Simulation summary

Calculations on ordered TiSi0.5Ge0.5 [Pmmm] (+3% [010]/[001] shear strain) with WC yield a density of states N(E) averaged over approximately EF ± 0.2 eV of 0.557 states/eV per atom.
Experimentally, LiBGeO4 (I-4) has a static permittivity of 6.28 (polycrystal, 97% dense, Hakki-Coleman microwave resonator). Calculations on LiBGeO4 [I-4] with PBE yield a static dielectric constant of 6.7.
With PBE, we obtain for HfZr2CN2 [P3m1] (at a pressure of 6 GPa) a volume of 12.0 Å³ per atom.
With PBEsol, we obtain for a sheet of SnS2 (+3% biaxial strain in its plane) an electron affinity of 5.35 eV.
With SevenNet-l3i5 (machine-learned potential), we obtain for SiZrO4 [I-4m2] (-2.4% isotropic strain within the (001) plane) a strain energy Es of 11.13 meV atom⁻¹ and a mean biaxial stress (tension positive) of -6.359 GPa.
Calculations on kyawthuite (BiSbO4) [C2/c] (+2% biaxial strain in the (001) plane) with HSE06@PBE (remark: doubtful: the k-points may have missed a band edge, or a crossing of bands) yield a computed electronic band gap of 4.06 eV.
Calculations on ordered ZrS0.5Se1.5 [P3m1] with PBE+D3(BJ) yield an E_f of -1.27 eV/atom.
Calculations on CdZnV2O7 [C2] with LDA yield a volume of 12.4 Å³ per atom.
Calculations on ordered Sn0.4Ge0.3Si0.3 [Imm2] with MACE-MPA-0 (machine-learned potential) yield a volume of 26.8 Å³ per atom.
When unstrained BiFeO3 (R3c) is measured, the volume is 12.36 Å³/atom (296 K, diffraction). Calculations on rhombohedral BiFeO3 [R3c] (under uniaxial strain of +0.5% in the [11-20] direction) with MACE-MPA-0 (machine-learned potential) (remark: not the ground state) yield a volume of 13.2 Å³ per atom.
With LDA, we obtain for Ga2CS [P3m1] a directional harmonic mean hole mass ⟨1/mh*⟩⁻¹ of 0.355 m0.
Calculations on AgInW2O8 [I-4] with r2SCAN (remark: doubtful: it includes the strain energy of another functional's geometry) yield an E_f of -1.89 eV/atom.
With PBE, we obtain for Al6Se7 [P21/m] (-1% isotropic strain within the (100) plane) a strain energy Es of 1.396 meV atom⁻¹ and a mean biaxial stress (tension positive) of -0.973 GPa.
Experimentally, La2O3 (Ia-3) has a volume of 18.62 Å³/atom (diffraction). Calculations on La2O3 [P6/mmm] (starting from the P321 structure) with PBE yield a volume of 23.1 Å³ per atom.
When ZnSe (F-43m) is measured, the electronic permittivity is 5.9 and the refractive index is 2.66 (wavelength given as 500-600 nm). With PBE, we obtain for zinc-blende ZnSe [F-43m] (remark: doubtful) a one-third of the trace of the high-frequency dielectric tensor of 7.379 and a zero-frequency electronic refractive index (directional average) of 2.716.
With PBEsol, we obtain for HfGe2Si3N8 [C2] (-3% biaxial strain in the (001) plane) a strain energy Es of 25.19 meV atom⁻¹ and a mean biaxial stress (tension positive) of -12.80 GPa.
Calculations on AgSbS2 [R3m] with PBE yield a me* of 0.17 m0.
With PET-MAD-S 1.6 (machine-learned potential), we obtain for CuAu-ordered GaAlN2 [P-4m2] an incompressibility of 198 GPa.
Experiment gives InTe (I4/mcm) a density of 6.29 g/cm³ (298 K). With PBE, we obtain for CsCl-type InTe a mass per unit volume of 6.963 g/cm3, a mean nearest-neighbour distance of 3.349 Å, an a of 3.867 Å and a shortest interatomic distance involving In of 3.349 Å.
When TiGe (orthorhombic, Pmm2) is measured, the density is 5.86 g/cm³. Calculations on TiGe [P63/mmc] with PBE yield a mass per unit volume of 4.611 g/cm3, a mean nearest-neighbour distance of 2.533 Å, an a of 4.448 Å, a lattice parameter c of 5.065 Å and an avg. NN distance at the Ti site (4 neighbors) of 2.550 Å.
Calculations on AlCoPtNi [Pmmm] (under uniaxial strain of -1% in the [001] direction) with PBE yield a density of states N(E) averaged over approximately EF ± 0.2 eV of 1.006 states/eV per atom, an average electron speed at the Fermi level of 2.362 10⁵ m/s, a spin polarization near EF of -63.63 % and a maximum local spin moment of 1.307 Bohr magnetons.
Calculations on ZrW3Si4 [Pmm2] with PBEsol yield an E_f of -0.19 eV/atom.
Calculations on CaNiCl5 [C2/c] with PBEsol yield a maximum local spin moment of 0.134 Bohr magnetons.
Calculations on InAlS3 [P63/mmc] (under uniaxial strain of +0.5% in the [11-20] direction) with HSE06@PBE yield a computed electronic band gap of 2.16 eV.
With r2SCAN, we obtain for Ca3FeTa2O9 [C2] a maximum local spin moment of 3.630 Bohr magnetons.
Calculations on CaTiO2Te [P4/mmm] with LDA yield a computed electronic band gap of 0.69 eV.
With PBEsol, we obtain for CsPbBrCl2 perovskite [P4/mmm] a volume of 37.0 Å³ per atom.
Calculations on TiBiFe2O6 [R3] (at 9 GPa) with PET-OMat-S (machine-learned potential) yield a volume of 11.4 Å³ per atom.
Calculations on a 2D sheet of CdSe with HSE06 yield an ionization potential of 5.63 eV.
With PET-OMat-S (machine-learned potential), we obtain for NbWNiSi6 [I4mm] an incompressibility of 176 GPa.
Calculations on ordered Ta0.5Nb0.5N [Imm2] with SCAN (remark: doubtful: it includes the strain energy of another functional's geometry) yield an E_f of -1.27 eV/atom.
Calculations on NaAg2PS4 [I-42m] with LDA yield a computed electronic band gap of 1.49 eV.